## GeN$_{4}$Si$_{2}$ (P2$_{1}$/m), (010) facet, 5.9 Å film
DFT-PBE results
ionization energy: 6.11 eV

## GeHfTe$_{4}$ (Cmc2$_{1}$), (110) facet, 7.7 Å film
DFT (LDA) results
ionization energy: 5.03 eV

## wurtzite InAs (P63mc), (11-20) surface, 4.3 Å film
DFT-PBE results
ionization energy: 5.21 eV
expt.: InAs (F-43m): ionisation energy 5.42 eV

## GaAlAs2 (R3m), (11-20) surface, 10.0 Å film
DFT-PBEsol results
ionization energy: 5.13 eV

## Na3As-type sodium antimonide, (0001) facet, 9.5 Å film
DFT (LDA) results
ionization energy: 3.03 eV
expt.: Na3Sb (P63/mmc): ionisation energy 3.1 eV (film, effective photoemission threshold of photocathode)

## TiGe2O6 (C2), (001) surface, 17.3 Å film
r2SCAN+rVV10 results
ionization energy: 8.75 eV

## ordered PbSe$_{0.5}$Te$_{0.5}$ (R-3m), (11-20) facet, 8.8 Å film
DFT-PBE results
ionization energy: 4.64 eV

## AlTaO$_{4}$ (aluminum tantalate), (001) film, about 10 Å thick, with Te for the outermost O
DFT-PBEsol results
ionization energy: 4.57 eV

## orthorhombic tantalum(V) nitride, (001) facet, 10.2 Å film
WC results
ionization energy: 4.60 eV
expt.: Ta3N5 (orthorhombic, Cmcm): ionisation energy 6.2 eV (nanostructure, UPS)

## InN$_{3}$ScY (I4mm), (110) facet, 7.0 Å film
DFT-PBE results
ionization energy: 3.70 eV

## HfGeO4 (I41/a), (001) surface, 8.0 Å film
HSE06@PBE results
ionization energy: 8.82 eV

## TiO2(B) (C2/m), (100) surface, 11.6 Å film
DFT-PBEsol results
remark: doubtful: the cell's symmetry or starting geometry may have kept it from a lower structure
ionization energy: 6.10 eV
expt.: TiO2 (anatase, I41/amd): ionisation energy 7.3 eV (valence band maximum relative to vacuum)

## ordered Cd$_{0.5}$Hg$_{0.5}$Se$_{0.5}$Te$_{0.5}$ (R3m), (11-20) facet, 6.8 Å film
DFT-PBE results
ionization energy: 5.27 eV

## corundum-type lutetium sulfide, (0001) facet, 9.0 Å film
r2SCAN+D4 results
ionization energy: 7.43 eV

## zircon-type hafnium silicate, (110) facet, 4.7 Å film
DFT-PBEsol results
ionization energy: 7.89 eV

## Sb$_{2}$SeTe$_{2}$, sheet
DFT-PBEsol results
remark: doubtful
ionization energy: 4.98 eV

## paraguanajuatite (bismuth selenide), sheet, 3 layers
DFT (LDA) results
ionization energy: 5.82 eV

## AgAlCl$_{4}$ (silver tetrachloroaluminate) (C2/m), sheet, 2 layers
DFT (LDA) results
ionization energy: 6.69 eV

## ScInN2 (Pmmn), (010) surface, 9.0 Å film
DFT (LDA) results
ionization energy: 4.41 eV

## ordered Si$_{1.5}$Ge$_{0.5}$C (C2), (100) facet, 10.2 Å film
DFT (LDA) results
ionization energy: 5.05 eV

## ordered In$_{0.5}$Ga$_{0.5}$Se (P3m1), sheet, 3 layers
rev-vdW-DF2 results
remark: doubtful
ionization energy: 5.84 eV

## Cd3Se2Te (Cmc21), (110) surface, 4.3 Å film
HSE06@PBE results
ionization energy: 6.32 eV

## Cd2SeTe (P3m1), (11-20) surface, 4.5 Å film
PBE0@PBE results
ionization energy: 6.63 eV

## β-silicon nitride, (0001) facet, 5.9 Å film
RPBE results
ionization energy: 5.82 eV